Simulation summary

r²SCAN predicts that cubic LuRhPdSn (#216) has a formation energy of -0.85 eV per atom.

r2SCAN+rVV10 gives trigonal Hf2Nb2S5 (#156) a net magnetic moment of 0.00 μB per atom.

HSE06 gives rhombohedral strontium hexafluorogermanate (SrGeF6) (#148) a theoretical band gap of 8.73 eV.

r2SCAN+U predicts that triclinic nickel trifluoride (NiF3) (#2) has a density of 4.49 g/cm³ and an energy above competing phases of 9 meV/atom.

PBE gives tetragonal NpRh2As2 (#129) a volume of 18.0 Å³ per atom.

r²SCAN gives Nb5Ge3 (I4/mcm) a volume of 16.7 Å³ per atom.

r²SCAN predicts that hexagonal SrPt3Al2 (#191) has a volume of 18.2 Å³ per atom. When SrPt3Al2 (P6/mmm) is measured, the volume is 18.02 Å³/atom (293 K, diffraction).

r2SCAN+rVV10 gives Y4P3 (I4/mmm) a net magnetic moment of 0.00 μB per atom.